Q: What does r²SCAN give for MgBeSi2As4 (space group I-4)?
A: The bulk elastic modulus is 74 GPa.

Task: estimate the r²SCAN result for KRb3Br3ClF4 (space group Amm2).
Answer: maximum phonon frequency at Γ (simulation cell) 352.0 cm^-1 and formation energy referenced to the Amm2 phases of KRb3Cl4F4 and KRb3Br4F4 -0.502 meV per atom

Q: What does MN12-SX give for yttrium disilicide (space group P6/mmm) (ε_[0001] = -0.8%, uniaxial)?
A: The average DOS within approximately ±0.2 eV of the Fermi level is 0.565 states/eV per atom and the mean Fermi velocity ⟨v_F⟩ is 7.128 10⁵ m/s.

Task: estimate the optPBE-vdW result for Ag2ZnPbS4 (silver zinc lead sulfide) (space group I-42m) (at p = 3 GPa).
Answer: average DOS within approximately ±0.2 eV of the Fermi level 0.240 states/eV per atom

Task: estimate the r2SCAN+D3(BJ)-ATM result for YScGe2O7 (space group C2) (-2.4% (001) biaxial strain, out-of-plane dimension fixed).
Answer: calculated minimum direct energy gap 5.000 eV

Task: estimate the vdW-DF-C09 result for ZnPbAsSb (space group Cc).
Answer: E_form 0.12 eV per atom

Q: What does AM05 give for InTiGa2 intermetallic (space group P4/mmm)?
A: The frequency of the lowest Γ-point optical mode (negative values denote imaginary frequencies) is 111.0 cm^-1.

Q: What does GGA-PBEsol give for rhombohedral tricalcium silicate?
A: The static dielectric constant κ is 10.2.

Task: estimate the PET-OMAD-S+D3(BJ) (machine-learned potential) result for Y2Sc2AlN5 (yttrium scandium aluminum nitride) (space group R3m) (ε_[1-100] = -2%, uniaxial).
Answer: E_strain 4.892 meV per atom and uniaxial stress σ (positive in tension) -6.865 GPa

Q: What does PET-OMat-S (machine-learned potential) give for In3GaAs3Sb (space group Pm) (ε_[001] = +1.5%, uniaxial) (remark: without LO-TO splitting)?
A: The ω_max(Γ) is 209 cm^-1.

Q: What does r²SCAN give for YLu3Sb2Se2 (space group Cm) (fixed YLu3Sb2Te2 cell)?
A: The average DOS within approximately ±0.2 eV of the Fermi level is 0.423 states/eV per atom.

Task: estimate the r²SCAN result for CaNi2P4 (space group I4/mmm).
Answer: E_form -0.69 eV per atom

Q: What does mBEEF give for ScRhNiCu intermetallic (space group F-43m)?
A: The mean Fermi velocity ⟨v_F⟩ is 3.781 10⁵ m/s.

Task: estimate the HSE06 result for TiPtGe (titanium platinum germanide) (space group P-6m2) (remark: doubtful: it includes the strain energy of another functional's geometry).
Answer: E_form -0.88 eV per atom

Q: What does r2SCAN+D3(BJ) give for MgAcGeBr (space group R-3m) (at p = 0.5 GPa)?
A: The cell length a is 4.541 Å, the c lattice constant is 40.47 Å, the density is 5.567 g/cc, the average nearest-neighbor distance is 2.955 Å, the shortest Mg–X distance (X in the first shell) is 2.747 Å and the longest Mg bond length in the first coordination shell is 2.778 Å.

Task: estimate the r2SCAN+D4 result for CsLiSeO4 (space group F-43m).
Answer: effective mass of electrons 0.63 m0

Task: estimate the GW (G₀W₀@r2SCAN) result for cassiterite (tin dioxide).
Answer: calculated minimum direct energy gap 2.941 eV
In the lab, it shows a band gap of 3.59 eV.

Task: estimate the r²SCAN result for Cu3Al (space group P63/mmc).
Answer: density 7.488 g/cc, average nearest-neighbor distance 2.566 Å, cell length a 5.159 Å, c lattice constant 4.188 Å and minimum pair distance r_min around Cu sites 2.563 Å

Task: estimate the HISS result for Ga2SeTe2 (space group Imm2) (at p = 4 GPa).
Answer: calculated minimum direct energy gap 2.064 eV
Measurements on Ga2SeTe2 (defect zincblende with ordered vacancy planes, F-43m) at ambient pressure find a band gap of 1.22 eV (optical transmission and reflectance).

Task: estimate the HSE06 result for V5Pd intermetallic (space group Cmmm) (ε_[001] = -2.25%, uniaxial).
Answer: frequency of the lowest Γ-point optical mode (negative values denote imaginary frequencies) 147.2 cm^-1

Q: What does HSE06 give for Sc2Ge (scandium germanide) (space group P6_3/mmc) (remark: without LO-TO splitting)?
A: The ω_max(Γ) is 278 cm^-1.

Task: estimate the LDA result for ZrCrAu8 intermetallic (space group P4/m).
Answer: magnetic moment per atom 0.34 Bohr magnetons per atom

Task: estimate the GGA-PBEsol result for Zr4AgCu intermetallic (space group I422).
Answer: E_form -0.06 eV per atom

Q: What does r²SCAN give for tin nitride (space group Pnma)?
A: The density is 7.671 g/cc, the average nearest-neighbor distance is 2.109 Å, the cell length a is 10.32 Å, the lattice parameter b is 3.258 Å, the c lattice constant is 10.61 Å and the mean first-shell distance ⟨R⟩ for the Sn site is 2.297 Å.
When Sn3N4 (γ, spinel, Fd-3m) is measured, the density is 7.42 g/cm³.

Task: estimate the r2SCAN+D3(BJ) result for WMoS4 (tungsten molybdenum sulfide) (space group P-6m2) (uniaxial ε_[11-20] = -3%, ε_⊥ = 0).
Answer: average nearest-neighbor distance 2.385 Å, shortest S–X distance (X in the first shell) 2.382 Å and longest S bond length in the first coordination shell 2.408 Å

Task: estimate the PET-OMat-S (machine-learned potential) result for InAuNiSn (space group P3m1) (+0.75% biaxial strain in the (11-20) plane).
Answer: E_strain 0.839 meV per atom and mean in-plane stress σ_∥ (positive = tensile) 0.852 GPa

Task: estimate the BLYP result for ZrRhP (zirconium rhodium phosphide) (space group F-43m) (remark: without LO-TO splitting).
Answer: ω_max(Γ) 230 cm^-1

Q: What does GGA-PBEsol give for NbSiP (space group P4/nmm) (+3% shear strain between [001] and [110])?
A: The average DOS within approximately ±0.2 eV of the Fermi level is 0.195 states/eV per atom, the E_strain is 1.486 meV per atom and the shear stress σ_s is 1.636 GPa.

Q: What does LDA give for V2Pd (space group P4/nmm) (at 6 GPa)?
A: The volume is 12.8 Å3/atom.

Q: What does GGA-PBEsol give for ZrSi2C3 (space group Imm2)?
A: The frequency of the lowest Γ-point optical mode (negative values denote imaginary frequencies) is 167.1 cm^-1.

Task: estimate the HSE06 result for ZrZn intermetallic (space group Pm-3m) (remark: doubtful: it includes the strain energy of another functional's geometry).
Answer: E_form -0.30 eV per atom

Q: What does r2SCAN+SOC give for Zr6WPt intermetallic (space group I4/mmm) (at p = 4.5 GPa)?
A: The average DOS within approximately ±0.2 eV of the Fermi level is 0.967 states/eV per atom.